InB3O6 (C2) was studied in r²SCAN (remark: without LO-TO splitting), where its maximum zone-center phonon frequency (no LO-TO splitting) equals 1527 1/cm. Within r²SCAN, ScSeS (P-1) (remark: without LO-TO splitting) is found to have a maximum zone-center phonon frequency (no LO-TO splitting) of 302 1/cm. AgIn(SO4)2 (R-3) was studied in r²SCAN (remark: has imaginary modes; without LO-TO splitting), where its maximum zone-center phonon frequency (no LO-TO splitting) equals 1263 1/cm. Within r²SCAN, SrLa2Cu2O6 (I4/mmm) (remark: without LO-TO splitting) is found to have a maximum zone-center phonon frequency (no LO-TO splitting) of 614 1/cm. HfSeS (P2_1/m) was studied in r2SCAN+rVV10 (remark: without LO-TO splitting), where its maximum zone-center phonon frequency (no LO-TO splitting) equals 313 1/cm. Nd(OH)2Cl (P2_1/m) was studied in r²SCAN (remark: without LO-TO splitting), where its maximum zone-center phonon frequency (no LO-TO splitting) equals 3765 1/cm. B2 RhAl (Pm-3m) was studied in r²SCAN (remark: without LO-TO splitting), where its maximum zone-center phonon frequency (no LO-TO splitting) equals 290 1/cm. fergusonite SmNbO4 was studied in r²SCAN (remark: without LO-TO splitting), where its maximum zone-center phonon frequency (no LO-TO splitting) equals 810 1/cm. When SmNbO4 (C2/c) is measured, the highest zone-centre phonon is 808.7 cm⁻¹ (polycrystal, Raman). Within r²SCAN, Ga2(SeO3)3 (P6_3/m) (remark: without LO-TO splitting) is found to have a maximum zone-center phonon frequency (no LO-TO splitting) of 840 1/cm. Within r²SCAN, NaAu(SO4)2 (P2_1/c) (remark: without LO-TO splitting) is found to have a maximum zone-center phonon frequency (no LO-TO splitting) of 1364 1/cm. Sr3MgGe2 (Ibam) was studied in r²SCAN (remark: without LO-TO splitting), where its maximum zone-center phonon frequency (no LO-TO splitting) equals 234 1/cm. Within r2SCAN+U+rVV10, C2H14F2Fe2N2O10S2 (P-1) (remark: without LO-TO splitting) is found to have a maximum zone-center phonon frequency (no LO-TO splitting) of 3619 1/cm. Within r2SCAN+rVV10, CsCdBr3 (P63/mmc) (remark: without LO-TO splitting) is found to have a maximum zone-center phonon frequency (no LO-TO splitting) of 187 1/cm. Within r²SCAN, the praseodymium tantalum oxide PrTa3O9 (P2_1/m) (remark: has imaginary modes; without LO-TO splitting) is found to have a maximum zone-center phonon frequency (no LO-TO splitting) of 962 1/cm. Within r²SCAN, the strontium zinc iridium oxide SrZnIrO5 (C2/c) (remark: without LO-TO splitting) is found to have a maximum zone-center phonon frequency (no LO-TO splitting) of 798 1/cm. the ytterbium chloride YbCl2 (Pbca) was studied in r²SCAN (remark: without LO-TO splitting), where its maximum zone-center phonon frequency (no LO-TO splitting) equals 249 1/cm. Within r²SCAN, CrSbTe (P2_13) (remark: without LO-TO splitting) is found to have a maximum zone-center phonon frequency (no LO-TO splitting) of 230 1/cm. Within r²SCAN, Ca5MnS6 (C2/m) (remark: without LO-TO splitting) is found to have a maximum zone-center phonon frequency (no LO-TO splitting) of 283 1/cm. Within r²SCAN, BiScO4 (Cmmm) (remark: without LO-TO splitting) is found to have a maximum zone-center phonon frequency (no LO-TO splitting) of 690 1/cm. Within r²SCAN, the lanthanum scandium vanadium sulfide La2ScVS6 (P2_1/c) (remark: without LO-TO splitting) is found to have a maximum zone-center phonon frequency (no LO-TO splitting) of 360 1/cm. Li4MoO5 (P-1) was studied in r²SCAN (remark: without LO-TO splitting), where its maximum zone-center phonon frequency (no LO-TO splitting) equals 822 1/cm. the barium strontium iodide Ba2SrI6 (P-62m) was studied in r2SCAN+rVV10 (remark: without LO-TO splitting), where its maximum zone-center phonon frequency (no LO-TO splitting) equals 119 1/cm. Within r²SCAN, Dy2Tc2O7 (Fd-3m) (remark: without LO-TO splitting) is found to have a maximum zone-center phonon frequency (no LO-TO splitting) of 746 1/cm. the cesium tin oxide Cs2Sn2O3 (Pnma) was studied in r2SCAN+rVV10 (remark: without LO-TO splitting), where its maximum zone-center phonon frequency (no LO-TO splitting) equals 648 1/cm.